[BLYP+D3] LuFCl2 (C2/c), at 12 GPa: cell volume per atom = 17 A^3/atom
[HSE06] NbCu4 (I4/m): cell volume per atom = 13 A^3/atom
[MACE-MPA-0 (machine-learned potential)] RbYRuH6 (F-43m): cell volume per atom = 12 A^3/atom
[GGA-PBEsol] Ba2ZnSeO6 (Fm-3m): cell volume per atom = 12 A^3/atom
[BEEF-vdW] SrPt2Cu3 (P6/mmm): cell volume per atom = 18 A^3/atom
[r²SCAN] InGa2N2As (P3m1), at 15 gigapascals: cell volume per atom = 15 A^3/atom
[GGA-PBEsol] TiNbC2 (R-3m): cell volume per atom = 10 A^3/atom
[GGA-PBEsol] CuNi2InSb (P3m1): cell volume per atom = 16 A^3/atom
[revPBE0+SOC] Cu2Ga2SeTe3 (C2): cell volume per atom = 27 A^3/atom
[HISS+SOC] MgHg4Se4Te (I-4m2), +1.2% equibiaxial strain in (001): cell volume per atom = 29 A^3/atom
[LDA] MoAl2 (Cmmm): cell volume per atom = 15 A^3/atom
[GGA-PBEsol] RbScC2O6 (R-3): cell volume per atom = 14 A^3/atom
[r²SCAN] ordered Zr0.5Ti0.5Zn2 (Pmmm): cell volume per atom = 16 A^3/atom
[PET-OMat-S (machine-learned potential)] MgPt2Si (I4/mmm): cell volume per atom = 15 A^3/atom
[GGA-PBEsol] TiNiGa (P-62m), +0.5% biaxial strain in the (10-10) plane: cell volume per atom = 14 A^3/atom; vs observed: unstrained TiNiGa (P-62m): volume = 14.08 Å³/atom (diffraction)
[GGA-PBEsol] KAcTe2 (P63/mmc): cell volume per atom = 40 A^3/atom